HSE12+SOC gives HgAg₂SiS₂Te₂ (Fmm2, No. 42) a calculated bandgap of 1.08 eV.
OFR2 gives PbPt₃ (Pm3̄m, No. 221) (in the Pt₃Al lattice) a DOS within ~0.2 eV of EF of 0.251 states/eV per atom and an average vF of 3.608 10⁵ m/s.
r2SCAN+D4 gives CdHg2Zn2Se5 (R3m) (+2.4% biaxial strain in the (0001) plane) an elastic strain energy of 8.335 meV per atom and a half-trace of the in-plane stress tensor (compression negative) of 2.081 GPa.
HSE06 hybrid DFT predicts that Ge3SnO8 (C2/m) has a calculated direct band gap of 3.256 eV.
r2SCAN meta-GGA gives V₂LiNaS₄ (P3̄m1, No. 164) (in the NaLiTa₂S₄ lattice) a lowest optical phonon frequency at Γ (imaginary shown as negative) of 56.62 cm^-1.
MACE-MPA-0 (machine-learned potential) predicts that Sn₂Cu₅Au (Amm2, No. 38) has a heat of formation of 0.00 eV/atom.
DFT (PBEsol) predicts that monoclinic copper germanium sulfide (under biaxial strain of +1.5% in the (001) plane) has a lowest optical phonon frequency at Γ (imaginary shown as negative) of 65.07 cm^-1.
In experiments on Mg3La (Fm-3m), the volume is 26.29 Å³/atom (diffraction). vdW-DF gives Mg3La (Fm-3m) a volume per atom of 27.1 Å3/atom.
WC gives FeCrTi₂ (Fm3̄m, No. 225) a DOS within ~0.2 eV of EF of 1.022 states/eV per atom, an average vF of 3.196 10⁵ m/s, a spin polarization near the Fermi level of -74.50 % and a largest on-site spin moment of 1.706 μ_B.
EAM (force field) predicts that PtAg3 (Pm-3m) (+3% uniaxial strain along [111]) has an elastic strain energy of 6.632 meV per atom and a uniaxial tensile stress (negative in compression) of 4.243 GPa.
HSE06 hybrid DFT gives MoNbGe₂Si₂ (Amm2, No. 38) a volume per atom of 14.6 Å3/atom.
rVV10 gives InSbSeTe2 (C2/m) (+1% uniaxial strain along [010]) an elastic strain energy of 0.459 meV per atom and a uniaxial tensile stress (negative in compression) of 0.465 GPa.
DFT (PBEsol) predicts that CuNiRhTa (I4̄m2, No. 119) (remark: without LO-TO splitting) has a top zone-centre optical mode of 234 cm^-1.
DFT (PBEsol) gives Ti₅HfN₆ (P6̄m2, No. 187) a volume per atom of 9.7 Å3/atom.
MS-B86bl gives ScYGe₂ (Amm2, No. 38) a DOS within ~0.2 eV of EF of 0.488 states/eV per atom and an average vF of 4.708 10⁵ m/s.
DFT-LDA gives Al₂PAsO₈ (Cmmm, No. 65) an effective mass of electrons of 0.38 m_e.
PET-OMAD-S (machine-learned potential) predicts that InAgAu₄ (C2/m, No. 12) (+0.8% uniaxial deformation along [001]) (remark: without LO-TO splitting) has a top zone-centre optical mode of 154 cm^-1.
r2SCAN meta-GGA gives Al₃InAs₂Sb₂ (R3m, No. 160) a heat of formation of -0.38 eV/atom.
As measured, Mg2GeSe4 (orthorhombic, Pnma) at ambient pressure has a band gap of 2.02 eV (single crystal). PBE0 gives Mg2GeSe4 (Fd-3m) (at 4.5 GPa) a calculated direct band gap of 1.023 eV.
r2SCAN meta-GGA predicts that AuLiAt₂ (P3m1, No. 156) has a calculated bandgap of 0.17 eV.
HSE06 hybrid DFT gives cadmium pyrovanadate (C2/m, No. 12) a calculated bandgap of 3.92 eV.
r2SCAN meta-GGA gives Hg₃CdSSeTe₂ (Amm2, No. 38) a maximum zone-centre vibrational frequency of the computational cell of 225.1 cm^-1 and an alloy formation enthalpy from the Amm2 parent compounds Hg₄SSeTe₂ and Cd₄SSeTe₂ of -1.534 meV per atom.
M06-SX gives Si5Ge3 (P-43m) a calculated bandgap of 0.93 eV.
DFT-LDA gives KRbO₆ (C2/m, No. 12) a heat of formation of -0.85 eV/atom.